DFT results

| crystal | symmetry | case | functional | remark | result | lab value |
|---|---|---|---|---|---|---|
| Co3Fe2MnNi6 | No. 25 | on the lattice of MnFe2Pd3Ni6 | PBEsol | - | density of states N(E) averaged over approximately EF ± 0.4 eV 1.020 states/eV per atom; spin polarization near the Fermi level -45.63 %; maximum local spin moment 3.189 Bohr magnetons | - |
| As2Ga4InP3 | No. 160 | +1% biaxial strain in the (10-10) plane | MACE-MPA-0+D3(BJ) (machine-learned potential) | - | energy difference ΔE with respect to the unstrained lattice 1.945 meV per atom; half-trace of the in-plane stress tensor (compression negative) 1.378 GPa | - |
| LaRbSi4 | No. 47 | - | LDA | doubtful: it includes the strain energy of another functional's geometry | ΔHf -0.25 eV per atom | - |
| MoS2 | - | sheet | HSE06@PBE | - | EA 3.71 eV | - |
| AsGa2P | No. 26 | +3.6% uniaxial strain along [010] | HSE06@PBE | - | calculated smallest direct gap 1.221 eV | GaP0.5As0.5 (alloy, F-43m): smallest direct gap = 2.04 eV (polycrystal, 1e+17 carriers per cm³, 300 K, electroreflectance) |
| MgS4SeZn4 | No. 160 | -0.75% uniaxial strain along [1-100] | PBEsol | - | hole eff. mass (directional harmonic avg.) 0.419 m₀; energy difference ΔE with respect to the unstrained lattice 0.315 meV per atom; uniaxial tensile stress (negative in compression) -0.584 GPa | - |
| HgNa3 | No. 225 | at 6 GPa | PBEsol | - | unit cell dimension a 7.001 Å; density ρ 5.218 g/cc; mean nearest-neighbour distance 3.031 Å; shortest Na–X distance (X in the first shell) 3.031 Å; maximum distance from Na to its first-shell neighbors 3.031 Å; ΔV/V -21.40 % | HgNa3 (α, Na3As type, P63/mmc) at ambient pressure: density = 3.56 g/cm³ (307 K, X-ray density from lattice parameters) |
| As8La4Mn5 | No. 38 | - | PBE | - | maximum local spin moment 3.220 Bohr magnetons | - |
| Cs2F6Th | No. 189 | - | HSE06 | - | calculated bandgap energy 8.61 eV | - |
| AsLi2NbO6 | No. 148 | - | PBE | - | K0 157 GPa | - |
| N3TaV2 | No. 139 | - | PBEsol | - | density of states N(E) averaged over approximately EF ± 0.2 eV 0.719 states/eV per atom | - |
| HgTe | P63/mmc | - | PET-MAD-S 1.6 (machine-learned potential) | doubtful: it relaxed to a cell whose proportions differ from the given one's by over 8% | atomic volume 35.6 Å³/atom | HgTe (F-43m): volume = 33.70 Å³/atom (diffraction) |